First-principles data

ordered Ge1.5Si1.5N4 (R-3m, rhombohedral); PET-OMAD-S (machine-learned potential); second-order elastic constant C44 188.5 GPa; Poisson's ratio νH in the Hill approximation 0.188; HV (empirical estimate) 31.84 GPa; polycrystalline longitudinal sound velocity 10.10 km s⁻¹; vt (polycrystal) 6.258 km s⁻¹; Debye temperature (elastic) 983.1 K
Mg3 O12 Si2 Sn2 Zn1 (R3, rhombohedral); MACE-MPA-0+D3(BJ) (machine-learned potential); second-order elastic constant C44 53.57 GPa; highest phonon frequency at q = 0 for the cell used in the calculation 743.1 cm^-1; mixing energy relative to Zn2SnSiO6 and Mg2SnSiO6 in the R3 structure -1.807 meV/atom; Poisson's ratio νH in the Hill approximation 0.296; polycrystalline longitudinal sound velocity 7.205 km s⁻¹; vt (polycrystal) 3.878 km s⁻¹
sodium copper titanium sulfide (Na2CuTiS4) (P-6m2, hexagonal); PET-OMat-S (machine-learned potential); second-order elastic constant C44 13.55 GPa; Poisson's ratio νH in the Hill approximation 0.347
kesterite-type Cu2ZnGeSe4; MACE-MPA-0 (machine-learned potential); second-order elastic constant C44 32.82 GPa
Ru2Ir2CuAl3 (I-4m2); PET-MAD-S 1.6 (machine-learned potential); second-order elastic constant C44 131.1 GPa; Poisson's ratio νH in the Hill approximation 0.284
scandium niobium carbide (ScNbC2) (R-3m, rhombohedral); PET-OMat-S (machine-learned potential); second-order elastic constant C44 165.4 GPa
zirconium tungsten oxide (Zr3WO8) (P-4m2, tetragonal); PET-OMat-S (machine-learned potential); second-order elastic constant C44 56.92 GPa; highest phonon frequency at q = 0 for the cell used in the calculation 648.8 cm^-1; Poisson's ratio νH in the Hill approximation 0.281; polycrystalline longitudinal sound velocity 6.554 km s⁻¹; vt (polycrystal) 3.615 km s⁻¹; Debye temperature (elastic) 535.7 K
beryllium iron cobalt silicide (BeFeCoSi) (F-43m, cubic); PBEsol; second-order elastic constant C44 172.0 GPa; Poisson's ratio νH in the Hill approximation 0.248; polycrystalline longitudinal sound velocity 8.201 km s⁻¹; vt (polycrystal) 4.746 km s⁻¹; Debye temperature (elastic) 743.7 K
Co-Cu compound CoCu2 (I4/mmm, tetragonal); MACE-MPA-0 (machine-learned potential); second-order elastic constant C44 94.03 GPa; Poisson's ratio νH in the Hill approximation 0.323; polycrystalline longitudinal sound velocity 5.051 km s⁻¹; vt (polycrystal) 2.581 km s⁻¹; Debye temperature (elastic) 380.1 K
barium tin oxide (Ba3SnO5) (I4/mcm, tetragonal); MACE-MPA-0+D3(BJ) (machine-learned potential); second-order elastic constant C44 37.75 GPa; highest phonon frequency at q = 0 for the cell used in the calculation 687.2 cm^-1
gallium indium oxide (GaInO3) (R-3, rhombohedral); PBEsol; second-order elastic constant C44 67.83 GPa; Poisson's ratio νH in the Hill approximation 0.326; polycrystalline longitudinal sound velocity 6.462 km s⁻¹; vt (polycrystal) 3.286 km s⁻¹; Debye temperature (elastic) 490.5 K
ordered Hg0.5Zn0.5Te (P-4m2, tetragonal); PBEsol; second-order elastic constant C44 23.21 GPa; Poisson's ratio νH in the Hill approximation 0.330; polycrystalline longitudinal sound velocity 3.130 km s⁻¹; vt (polycrystal) 1.575 km s⁻¹; Debye temperature (elastic) 167.2 K
Cd2Zn2SnGe3O12 (R3); MACE-MPA-0 (machine-learned potential); second-order elastic constant C44 11.02 GPa; highest phonon frequency at q = 0 for the cell used in the calculation 633.4 cm^-1; mixing energy relative to CdZnSn2O6 and CdZnGe2O6 in the R3 structure 14.73 meV/atom; Poisson's ratio νH in the Hill approximation 0.332
GaAl4As3Sb2 (R3m); MACE-MPA-0 (machine-learned potential); second-order elastic constant C44 24.53 GPa
ferroelectric LiTaO3; PBE; second-order elastic constant C44 85.73 GPa; Poisson's ratio νH in the Hill approximation 0.221; polycrystalline longitudinal sound velocity 5.714 km s⁻¹; vt (polycrystal) 3.419 km s⁻¹; Debye temperature (elastic) 508.9 K; vs measured: C44 96 GPa (single crystal, 298 K, constant field), Poisson's ratio 0.207 (trigonal, 298 K, Hill average of measured adiabatic single-crystal elastic constants), longitudinal speed of sound 6.19 km/s, transverse speed of sound 3.514 km/s (trigonal, 298 K, Hill average of single-crystal elastic constants), Debye temperature 504 K (single crystal, from elastic constants, tantalum-rich crystal, from measured elastic constants)
magnesium aluminum antimonide (Mg4AlSb) (R-3m, rhombohedral); PET-MAD-S 1.6 (machine-learned potential); second-order elastic constant C44 28.94 GPa
NbCo2Ni (P4/mmm); SevenNet-l3i5 (machine-learned potential); second-order elastic constant C44 64.47 GPa; Poisson's ratio νH in the Hill approximation 0.381
In3NPAs (P3m1); MACE-MPA-0 (machine-learned potential); second-order elastic constant C44 21.27 GPa
manganese zirconium oxide (MnZrO3) (R3c, rhombohedral); rigid-ion Morse (force field) (remark: not the ground state); second-order elastic constant C44 117.7 GPa; Poisson's ratio νH in the Hill approximation 0.276; polycrystalline longitudinal sound velocity 7.591 km s⁻¹; vt (polycrystal) 4.224 km s⁻¹; Debye temperature (elastic) 605.7 K
Mn1 O6 P2 (P-31m, trigonal); MACE-MPA-0 (machine-learned potential); second-order elastic constant C44 55.04 GPa; Poisson's ratio νH in the Hill approximation 0.264; polycrystalline longitudinal sound velocity 8.252 km s⁻¹; vt (polycrystal) 4.676 km s⁻¹; Debye temperature (elastic) 728.1 K
Al3 In1 N2 P2 (R3m, rhombohedral); SevenNet-l3i5 (machine-learned potential); second-order elastic constant C44 27.54 GPa; highest phonon frequency at q = 0 for the cell used in the calculation 620.7 cm^-1; mixing energy relative to Al2NP and In2NP in the R3m structure 24.69 meV/atom
yttrium aluminum oxide (YAlO3) (R-3, rhombohedral); MACE-MPA-0 (machine-learned potential); second-order elastic constant C44 73.53 GPa; Poisson's ratio νH in the Hill approximation 0.320; polycrystalline longitudinal sound velocity 7.466 km s⁻¹; vt (polycrystal) 3.842 km s⁻¹; Debye temperature (elastic) 566.6 K; vs measured: YAlO3 (Pnma): longitudinal speed of sound 8.127 km/s (isotropic value from measured K); YAlO3 (perovskite structure, Pnma): transverse speed of sound 4.57 km/s (polycrystal)
Bi1 S1 Sb1 Se2 (R3m, rhombohedral); PET-OMat-S+D3(BJ) (machine-learned potential); second-order elastic constant C44 19.87 GPa; highest phonon frequency at q = 0 for the cell used in the calculation 244.6 cm^-1; mixing energy relative to BiSbS3 and BiSbSe3 in the R3m structure 16.10 meV/atom
Ir-Pt-Ag compound IrPt3Ag4 (P-6m2, hexagonal); PET-OMat-S (machine-learned potential); second-order elastic constant C44 29.16 GPa; highest phonon frequency at q = 0 for the cell used in the calculation 201.9 cm^-1; mixing energy relative to IrAg and PtAg in the P-6m2 structure 20.81 meV/atom; Poisson's ratio νH in the Hill approximation 0.347; polycrystalline longitudinal sound velocity 3.977 km s⁻¹; vt (polycrystal) 1.924 km s⁻¹